DFT results

orthorhombic GeTe in Cmc21, #36 by r2SCAN+rVV10 -> elastic shear modulus 14.2 GPa, tensile modulus 36 GPa; vs measured: GeTe (R3m): shear modulus = 20 GPa (resonant ultrasound spectroscopy at room temperature), Young's modulus = 50.9 GPa (resonant ultrasound spectroscopy at room temperature)
gamma-TiFeH2 in Cmmm, #65 by DFT (r2SCAN) -> elastic shear modulus 88 GPa, tensile modulus 224 GPa
hexagonal YNi4B in P6/mmm, #191 by DFT (r2SCAN) -> elastic shear modulus 83.5 GPa, tensile modulus 216 GPa
Ti3Te in I4/mcm by DFT (r2SCAN) -> elastic shear modulus 40.7 GPa, tensile modulus 109 GPa
tetragonal BaMg2F6 in P4/mmm, #123 by DFT (r2SCAN) -> elastic shear modulus 49 GPa, tensile modulus 122 GPa
hexagonal Sr3Al2Si4 in P-62m, #189 by DFT (r2SCAN) -> elastic shear modulus 42 GPa, tensile modulus 101 GPa
Pt2PbBi in P-6m2 by DFT (r2SCAN) -> elastic shear modulus 33 GPa, tensile modulus 91 GPa
orthorhombic Al2O2ClF in Pmmn, #59 by r2SCAN+rVV10 -> elastic shear modulus 49 GPa, tensile modulus 118 GPa
hexagonal DyMg3 in P63/mmc, #194 by DFT (PBE) -> elastic shear modulus 18 GPa, tensile modulus 47 GPa
monoclinic NaNbV2O8 in P21, #4 by r2SCAN+rVV10 -> elastic shear modulus 36 GPa, tensile modulus 87 GPa
BeB2O4 in C2/c by r2SCAN+rVV10 -> elastic shear modulus 40 GPa, tensile modulus 98 GPa
tetragonal BaLa2S4 in I-42d, #122 by DFT (r2SCAN) -> elastic shear modulus 32 GPa, tensile modulus 81 GPa